According to DFT-PBEsol, FeCoNi2B2 (space group Fmm2) has an average DOS within approximately ±0.2 eV of the Fermi level of 0.955 states/eV per atom, a spin polarization around the Fermi energy of -35.46 % and a maximum atom-resolved spin moment of 1.764 Bohr magnetons.
According to SevenNet-0 (machine-learned potential), Hg1 Pd5 (space group P3m1, No. 156) (-1% biaxial strain in the (11-20) plane) has a strain energy per atom of 1.235 meV/atom and a mean in-plane normal stress in the tension-positive convention of -1.159 GPa.
At the DFT-PBE level, B2 MnZn (-0.8% biaxial strain in the (001) plane) shows a volume per atom of 13.8 Å³/atom. Measurements on unstrained MnZn (Pm-3m) find a volume of 14.47 Å³/atom (diffraction).
According to DFT-r2SCAN, Mg2 N4 Si1 Sn1 (space group I4̄, No. 82) has a θD^el of 637.9 K.
At the DFT-PBEsol level, C1 Hf1 N1 W1 (space group R3m, No. 160) shows a density of 14.80 g/cm3, a mean nearest-neighbour distance of 2.187 Å, an a of 3.138 Å, a c of 15.33 Å and an average distance from the W site to its 6 nearest neighbors of 2.200 Å.
At the DFT-PBE level, Hf1 O6 Sn2 Zr1 (space group R3m, No. 160) (remark: doubtful: it includes the strain energy of another functional's geometry) shows a formation energy from the elements of -2.52 eV per atom.
At the DFT-PBE level, CsKH6SnO6 (space group R3) (+3% biaxial strain in the (0001) plane, other dimensions held) shows an electron effective mass of 0.44 m₀.
According to WC, Cu1 Fe3 (space group Cmmm, No. 65) has a computed band gap of 0.00 eV.
According to RPBE, Ge3 Mo2 Si5 V2 (space group Amm2, No. 38) (remark: doubtful: it includes the strain energy of another functional's geometry) has a formation energy from the elements of -0.26 eV per atom.
According to DFT-PBE, Ag1 Ge1 Mn1 Ni1 (space group F4̄3m, No. 216) (remark: doubtful: it includes the strain energy of another functional's geometry) has a formation energy from the elements of 0.10 eV per atom.
According to rev-vdW-DF2, Hf2Si3Ge5 (space group I-4m2) has a volume per atom of 24.8 Å³/atom.
According to DFT-PBEsol, Co3 Ge4 Ni4 (space group P3m1, No. 156) has an a of 3.920 Å, a c of 9.815 Å, a density of 8.926 g/cm3, a mean nearest-neighbour distance of 2.337 Å, a shortest bond length from Co to its first coordination sphere of 2.263 Å and a distance from Co to its farthest first-shell neighbor of 2.602 Å.
According to DFT-PBEsol, PtBi2 (space group P31m) (-1.2% biaxial strain in the (0001) plane) has an average DOS within approximately ±0.2 eV of the Fermi level of 0.407 states/eV per atom.
According to PET-OMat-S (machine-learned potential), B1 Cr1 Ti1 (space group P6̄2m, No. 189) (remark: without LO-TO splitting) has a highest optical phonon frequency at Γ of 606 1/cm.
At the DFT (LDA) level, pyrite-type magnesium ditelluride (space group Pa3̄, No. 205) (+1.5% biaxial strain in the (111) plane, other dimensions held) shows a lowest zone-centre optic mode frequency (negative when imaginary) of 52.01 1/cm.
According to PET-OMat-S+D3(BJ) (machine-learned potential), ZrSiC2 (space group P63mc) (remark: without LO-TO splitting) has a highest optical phonon frequency at Γ of 798 1/cm.
According to DFT-PBE, CaRuO3 (space group I4/mcm) (remark: doubtful) has a lowest zone-centre optic mode frequency (negative when imaginary) of -83.58 1/cm.
According to CHGNet 0.3.0 (machine-learned potential), Ca1 Nb2 O6 Ta1 (space group Amm2, No. 38) (-4.5% biaxial strain in the (100) plane) (remark: doubtful: it relaxed to a cell whose proportions differ from the given one's by over 8%) has a volume per atom of 11.7 Å³/atom.
According to DFT (LDA), face-centered cubic titanium has an average DOS within approximately ±0.2 eV of the Fermi level of 1.585 states/eV per atom, a Fermi velocity averaged over the Fermi surface of 3.773 10⁵ m/s and a structural energy difference ΔE relative to the bcc phase of -37.66 meV/atom.
According to DFT-PBEsol, CsKBrI (space group P4mm) (+2% biaxial strain in the (100) plane) has a volume per atom of 47.7 Å³/atom.
At the DFT-PBEsol level, ordered W₀.₅Mo₀.₅O₃ (space group P4cc, No. 103) (-2% biaxial strain in the (110) plane) shows a strain along the (110) plane normal of -0.761 %.
According to HSE06@PBE, C1 O6 Si1 Sr2 (space group R32, No. 155) has a computed band gap of 5.13 eV.
At the GFN1-xTB (tight binding) level, As1 Bi1 In4 P2 (space group R3m, No. 160) shows a volume per atom of 30.2 Å³/atom.
At the WC level, Al6 As1 N5 (space group Cm, No. 8) shows an average DOS within approximately ±0.4 eV of the Fermi level of 0.025 states/eV per atom.